First-principles data

PBE run on rhombohedral C5Si3Zr2 in R3m finished: calculated density = 4.230 g cm⁻³, average nearest-neighbour interatomic distance = 1.970 Å, lattice parameter a = 3.282 Å, unit-cell parameter c = 41.24 Å, average Zr-site bond length (4 nearest neighbors) = 2.140 Å
r2SCAN run on hexagonal thorium monosilicide in P6_3/mmc, NiAs-type starting geometry finished: calculated density = 7.575 g cm⁻³, average nearest-neighbour interatomic distance = 3.058 Å, lattice parameter a = 4.222 Å, unit-cell parameter c = 7.387 Å, min. NN distance for Th = 3.058 Å; vs experimental value: ThSi (Pnma): density = 8.962 g/cm³ (X-ray)
r2SCAN+D3(BJ) run on orthorhombic CdGa2Sb2 in Cmmm finished: calculated density = 6.897 g cm⁻³, average nearest-neighbour interatomic distance = 2.837 Å, lattice parameter a = 3.267 Å, cell length b = 24.64 Å, unit-cell parameter c = 2.963 Å, average Sb-site bond length (8 nearest neighbors) = 3.133 Å
PBE run on monoclinic ordered Sc0.5In0.5N in C2 finished: calculated density = 6.331 g cm⁻³, average nearest-neighbour interatomic distance = 2.271 Å, lattice parameter a = 11.34 Å, cell length b = 6.530 Å, unit-cell parameter c = 5.646 Å, β (conventional cell) = 109.6 deg
PBE run on tetragonal rubidium niobate in P4mm finished: calculated density = 4.424 g cm⁻³, average nearest-neighbour interatomic distance = 2.103 Å, lattice parameter a = 3.845 Å, unit-cell parameter c = 5.748 Å, average Rb-site bond length (12 nearest neighbors) = 3.262 Å
PBEsol run on tetragonal CuO6Pb2Te in I4/m finished: calculated density = 9.042 g cm⁻³, average nearest-neighbour interatomic distance = 2.093 Å, lattice parameter a = 5.386 Å, unit-cell parameter c = 8.882 Å, average Pb-site bond length (8 nearest neighbors) = 2.683 Å
rev-vdW-DF2 run on SbBN2 in Amm2 finished: calculated density = 5.243 g cm⁻³, average nearest-neighbour interatomic distance = 1.607 Å, lattice parameter a = 16.75 Å, cell length b = 5.260 Å, unit-cell parameter c = 4.619 Å, average Sb-site bond length (3 nearest neighbors) = 2.263 Å
PBE run on γ-zirconium monohydride in P4_2/mmc finished: calculated density = 5.845 g cm⁻³, average nearest-neighbour interatomic distance = 2.046 Å, lattice parameter a = 3.229 Å, unit-cell parameter c = 5.025 Å, average Zr-site bond length (4 nearest neighbors) = 2.046 Å; vs experimental value: a = 3.243, c = 4.948 Å (diffraction)
PBE run on trigonal Al3Cu2 in P-3m1 finished: calculated density = 4.615 g cm⁻³, average nearest-neighbour interatomic distance = 2.478 Å, lattice parameter a = 4.141 Å, unit-cell parameter c = 5.041 Å, average Cu-site bond length (11 nearest neighbors) = 2.635 Å; vs experimental value: a = 4.106, c = 5.094 Å (powder)
PBEsol run on cubic Cr2F6KTl in Fm-3m, biaxial ε_∥ = +1%, (001) plane finished: calculated density = 5.312 g cm⁻³, average nearest-neighbour interatomic distance = 2.243 Å, minimum first-shell coordination distance d_min of K = 2.933 Å, longest K–neighbour distance in the first coordination sphere = 2.963 Å, lattice strain Δd/d_0 of the (001) planes = -0.857 %
PBEsol run on Mn5Co4Ni in P4/mmm finished: calculated density = 8.398 g cm⁻³, average nearest-neighbour interatomic distance = 2.442 Å, lattice parameter a = 2.825 Å, unit-cell parameter c = 14.10 Å, average Mn-site bond length (8 nearest neighbors) = 2.445 Å
PBEsol run on ScAgOSe in I41md finished: calculated density = 6.057 g cm⁻³, average nearest-neighbour interatomic distance = 2.219 Å, lattice parameter a = 5.141 Å, unit-cell parameter c = 10.28 Å, first-shell ⟨d⟩ at the Sc site = 1.904 Å
rVV10 run on orthorhombic AsB2Ga2N3 in Pmm2 finished: calculated density = 3.896 g cm⁻³, average nearest-neighbour interatomic distance = 1.728 Å, lattice parameter a = 3.102 Å, cell length b = 7.036 Å, unit-cell parameter c = 5.429 Å, average Ga-site bond length (3 nearest neighbors) = 1.800 Å
PBE run on TiMoAl4 in Amm2 finished: calculated density = 4.484 g cm⁻³, average nearest-neighbour interatomic distance = 2.678 Å, lattice parameter a = 3.966 Å, cell length b = 3.881 Å, unit-cell parameter c = 12.11 Å, average Mo-site bond length (12 nearest neighbors) = 2.813 Å
PBEsol run on ScYAlN3 in I4mm finished: calculated density = 4.820 g cm⁻³, average nearest-neighbour interatomic distance = 2.061 Å, lattice parameter a = 3.231 Å, unit-cell parameter c = 13.39 Å, average Y-site bond length (6 nearest neighbors) = 2.310 Å
PBE run on rhombohedral potassium bismuthate in R-3c finished: calculated density = 6.393 g cm⁻³, average nearest-neighbour interatomic distance = 2.261 Å, lattice parameter a = 6.049 Å, unit-cell parameter c = 14.56 Å, average K-site bond length (3 nearest neighbors) = 2.704 Å